Computed values

At the DFT (PBEsol) level, Ba2Ag4CuGe3 (P-4m2, #115) shows a reflectivity at 589 nm of 54.10 %, a refractive index at a wavelength of 589 nm of 2.184, a k (589 nm) of 2.983, a refractive index at a wavelength of 193 nm of 1.131 and a k (193 nm) of 1.813. At the SevenNet-0 (machine-learned potential) level, Ba2Ag4Sn3P (P-4m2) (+3% shear strain between [110] and [001]) shows a strain-induced change in total energy of -0.547 meV/atom and a tangential stress of -0.008 GPa. At the MS1 level, CeNiMg3Al (Cmcm, #63) shows a calculated band gap of 0.00 eV. According to DFT (r2SCAN), KIrSe2 (R-3m, #166) has a C13 of 37.04 GPa, a C33 of 71.58 GPa, a C44 of 31.49 GPa, a Poisson's ratio νH in the Hill approximation of 0.262, an aggregate compressional wave velocity VP of 3.983 km/s and a speed of sound (shear waves, polycrystal) of 2.262 km/s. At the hybrid DFT (HSE06) level, SnHg2STe2 (C2/m, #12) (cell parameters taken from SnPb2STe2) shows a density of states N(E) averaged over approximately EF ± 0.4 eV of 0.247 states/eV per atom. At the DFT (r2SCAN) level, Hf2WCo3AlGe2 (Pm, #6) shows a density of states N(E) averaged over approximately EF ± 0.2 eV of 0.530 states/eV per atom. At the MACE-MPA-0 (machine-learned potential) level, La2PdHgSb2O2 (P-4m2, #115) (remark: without LO-TO splitting) shows a highest phonon wavenumber at q = 0 (without LO–TO splitting) of 357 cm^-1. According to DFT (r2SCAN), Nb3VO10 (Pm, #6) has a cell volume per atom of 13.6 Å3/atom. At the DFT (r2SCAN) level, CoPd2 (I4/mmm, #139) shows a total magnetic moment per atom of 0.90 μB/atom. At the HSE06+D3 level, AsSe2 (C2/m, #12) shows a calculated band gap of 1.16 eV. According to SOGGA, Sr3Sc2O7 (I4/mmm, #139) (under biaxial strain of +1.5% in the (001) plane, other dimensions fixed) has a density of states N(E) averaged over approximately EF ± 0.4 eV of 0.910 states/eV per atom, a strain-induced change in total energy of 4.924 meV/atom and an average in-plane normal stress (+ tensile, − compressive) of 3.832 GPa. According to r²SCAN+D4, C6H14N4O4S2 (P-1, #2) has a cell volume per atom of 10.1 Å3/atom. Measurements on it find a volume of 10.37 Å³/atom (100 K, diffraction).